Within r2SCAN+U, PbMnFe4O8 [P31m] is found to have a cell volume per atom of 12.9 A^3/atom.

BaCoIO6 [C2/m] was studied in r2SCAN+U, where its cell volume per atom equals 14.2 A^3/atom.

Hf(AsO4)Cl [P4/n] was studied in r2SCAN meta-GGA, where its cell volume per atom equals 16.7 A^3/atom.

Within r2SCAN+U, Ba2NiRhO6 [P63mc] is found to have a cell volume per atom of 13.5 A^3/atom.

Within r2SCAN+rVV10, Sr(OH)2·2H2O [Cm] is found to have a cell volume per atom of 8.9 A^3/atom.

Y2UO6 [P-3m1] was studied in r2SCAN meta-GGA, where its cell volume per atom equals 12.8 A^3/atom.

Within r2SCAN meta-GGA, Cd2B2O5 [Pnn2] is found to have a cell volume per atom of 11.7 A^3/atom. In experiments on Cd2B2O5 (P1), the volume is 11.68 Å³/atom (diffraction).

Within HSE06 hybrid DFT, ScAlO3 [R3c] is found to have a cell volume per atom of 9.8 A^3/atom. Experimentally, ScAlO3 (Pnma) has a volume of 9.30 Å³/atom (293 K, diffraction).

Within GGA-PBE, Bi2AlS2Cl5 [P-1] is found to have a cell volume per atom of 34.3 A^3/atom.

Eu3Mg [Immm] was studied in r2SCAN meta-GGA, where its cell volume per atom equals 37.3 A^3/atom.

K2CuAuCl6 [P21/c] was studied in r2SCAN+rVV10, where its cell volume per atom equals 24.7 A^3/atom.

KTl3CuCl5 [Amm2] was studied in r2SCAN+rVV10, where its cell volume per atom equals 25.8 A^3/atom.

Within r2SCAN meta-GGA, MnNi4In [P4/mmm] is found to have a cell volume per atom of 12.4 A^3/atom.

Within r2SCAN meta-GGA, DyRh4In3 [P4/mmm] is found to have a cell volume per atom of 17.1 A^3/atom.

Li2MgTiO4 [Imm2] was studied in r2SCAN+U, where its cell volume per atom equals 8.9 A^3/atom.

Within r2SCAN+rVV10, TlNi2S2 [I4/mmm] is found to have a cell volume per atom of 17.9 A^3/atom. As measured, it has a volume of 18.36 Å³/atom (diffraction).

Within r2SCAN+U, RbCuMnI4 [I-4] is found to have a cell volume per atom of 43.1 A^3/atom.

Within r2SCAN+rVV10, Nb2V2O7F5 [P1] is found to have a cell volume per atom of 13.5 A^3/atom.

Within r2SCAN meta-GGA, CrAsO4 [Pnma] is found to have a cell volume per atom of 11.2 A^3/atom.

Within r2SCAN meta-GGA, HfNbRh4B4 [P1] is found to have a cell volume per atom of 11.6 A^3/atom.

Within GGA-PBE, NbMnAs [P-62m] is found to have a cell volume per atom of 14.8 A^3/atom.

SrCr2As2 [I4/mmm] was studied in r2SCAN meta-GGA, where its cell volume per atom equals 20.9 A^3/atom.

Within r2SCAN+rVV10, Eu4Sb2O [I4/mmm] is found to have a cell volume per atom of 28.0 A^3/atom.

LiFeF4 [Immm] was studied in r2SCAN+U, where its cell volume per atom equals 12.7 A^3/atom.